DFT results

Calculations on hexagonal SrAgAs (#187) with GGA-PBEsol yield a volume per atom of 24.5 Å3/atom. Experimentally, SrAgAs (P63/mmc) has a volume of 24.55 Å³/atom (diffraction).
Calculations on tetragonal Ta2WFe (#123) (spins alternating (110) planes) with GGA-PBEsol yield a N(E) within ~0.4 eV of EF of 0.799 states/eV per atom, a largest atomic spin magnetic moment of 0.338 μ_B and a ΔE relative to the FM-initialized calculation of 33.63 meV per Fe atom.
Calculations on FePdS2 (P-6m2) with HSE06 hybrid DFT yield a N(E) within ~0.2 eV of EF of 0.317 states/eV per atom, a spin polarisation near the Fermi level of 60.99 % and a largest atomic spin magnetic moment of 3.081 μ_B.
Calculations on triclinic PtSCl2 (#2) with r²SCAN+rVV10 yield a calculated VBM–CBM gap of 2.03 eV.
Calculations on Nb2Ir2GaBi (I-42d) (on the lattice of Nb2Co2GaBi) with HSE12s yield a θD from elastic constants of 346.8 K.
With HSE06 hybrid DFT, we obtain for monoclinic NbCo3NiAg (#9) a calculated VBM–CBM gap of 0.00 eV.
Calculations on V6MoFe (Pm-3) with DFT-LDA (remark: doubtful: it includes the strain energy of another functional's geometry) yield an enthalpy of formation of -0.05 eV atom⁻¹.
Calculations on trigonal Pd2AuNiSn4 (#164) with GGA-PBEsol yield a volume per atom of 19.6 Å3/atom.